| Formula | Space group | Case | lab value | Method | Remark | Result |
|---|---|---|---|---|---|---|
| thallium magnesium chloride (TlMgCl3) | P63/mmc | - | - | r2SCAN+rVV10 | - | calculated least direct gap 4.88 eV |
| 8 um 2H-Al2GaInN4 with 2E15/cm3 doping | - | - | - | PBE bands corrected to HSE06 with PBE electron-phonon scattering, in an energy-diffusion equation | - | field at which electrons ionise 10⁴ times per cm 3.96 MV/cm |
| Ca2HgBr6 | C2/m | - | - | rev-vdW-DF2 | - | density 4.47 g/cm³ |
| AlHO | I4/mmm | - | - | hybrid DFT (HSE06) | - | calculated band gap 5.97 eV |
| LaAl6 | P42/mnm | interstitial H | - | DFT (r2SCAN) | - | binding energy of one added H atom -0.31 eV; volume that one added H atom takes up 2.1 Å³; change of the cell's net moment with one H atom added 0.00 μB |
| Ba2Pd2In | Immm | - | - | DFT (r2SCAN) | - | energy of formation -0.62 eV/atom |
| B2 IrAl(110) surface | Pm-3m | - | - | r2SCAN+rVV10 | - | surface energy 2.27 J/m2 |
| KAcPb2 | Fm-3m | (111) surface | - | r2SCAN+rVV10 | perhaps lowered by a distortion | surface energy 0.55 J/m2 |
| Rb6Ba3P4S16 | I-4c2 | - | - | r2SCAN+rVV10 | - | net moment 0.00 μB/atom |
| PtPb | P6/mmm | - | PtPb (P63/mmc): formation enthalpy = -69.39 kJ/mol (high-temperature direct synthesis calorimetry) | DFT (r2SCAN) | - | energy of formation -0.08 eV/atom |
| GaSb–GaAs alloy (43% GaAs) doped with Zn to 10^19.89 cm⁻³ and grown at 700 °C at anion share 0.55 | - | - | - | r2SCAN | - | log10 of the holes per cm³ 19.89; log10 of the compensating charge per cm³ 13.34; log10 of the solubility per cm³ 20.69; supersaturation -0.469 eV |
| NdTmSiO5 | C2/c | - | - | DFT (r2SCAN) | 4f moments left out | net moment 0.00 μB/atom |